DFT results

## Li2GaVO4 (space group C2/m)
GGA-PBEsol results
magnetic moment: 0.25 μB/atom

## cubic perovskite BaRuO3 (space group Pm-3m)
r²SCAN+rVV10 results
magnetic moment: 0.46 μB/atom
lab value: saturation moment per atom = 0.16 μB (3C cubic perovskite)

## Na6Ti2VF18 (space group P-3m1)
PBE+U results
magnetic moment: 0.04 μB/atom

## MnFe2Al (space group I4/mmm), at 12 GPa
LDA results
magnetic moment: 0.00 μB/atom
lab value: MnFe2Al (L21) at ambient pressure: saturation moment per atom = 0.395 μB (spontaneous magnetisation at 4.2 or 5 K)

## Y₃NiAlS₇ (space group P6₃), ferromagnetic (0001) planes stacked antiferromagnetically
GGA-PBE results
magnetic moment: 0.00 μB/atom

## Cr₂As (space group P4/nmm), +2% equibiaxial strain in (001)
GGA-PBE results
remark: doubtful
magnetic moment: 0.00 μB/atom

## Mn₃Ni₆InGa₂ (space group P3̄m1), -2.4% equibiaxial strain in (0001)
GGA-PBEsol results
magnetic moment: 1.01 μB/atom

## Fe₄STe₃ (space group Pmm2), +1% equibiaxial strain in (100)
BLYP results
remark: doubtful: it relaxed to a cell whose proportions differ from the given one's by over 8%
magnetic moment: 1.33 μB/atom

## Mn2CoWO6 (space group R3)
r²SCAN results
magnetic moment: 0.70 μB/atom

## Fe₃Co₂Pt (space group Imma), -0.5% equibiaxial strain in (001)
GGA-PBE results
magnetic moment: 2.03 μB/atom

## NiPt (space group R3̄m), ferromagnetically ordered
GGA-PBE results
magnetic moment: 0.50 μB/atom
lab value: NiPt (disordered, Fm-3m): saturation moment per atom = 0.25 μB (disordered, vibrating sample magnetometer)

## YCo₄Ga₈ (space group I4/mmm)
GGA-PBE results
magnetic moment: 0.00 μB/atom